Computed values

Compound; Space group; Functional; Volume [Å³/atom]; experiment
tetragonal Ba2TeSe; P4/mmm; MACE-MPA-0+D3(BJ) (machine-learned potential); 39; -
Al2GaNb3N8; Pm; rev-vdW-DF2; 14; -
rhombohedral AlCdInO4; R3m; GGA-PBE; 13; -
rhombohedral Cd2AsI; R3m; PET-OMat-S (machine-learned potential); 36; -
Al2PN; P-4m2; GGA-PBEsol; 15; -
cubic Zr4GeC3; P-43m; PET-MAD-S 1.6 (machine-learned potential); 19; -
triclinic In4SrBa3O10; P1; SevenNet-0 (machine-learned potential); 17; -
zincblende ZnS; F-43m; PET-OMAD-S+D3(BJ) (machine-learned potential); 19; volume = 20.51 Å³/atom (diffraction)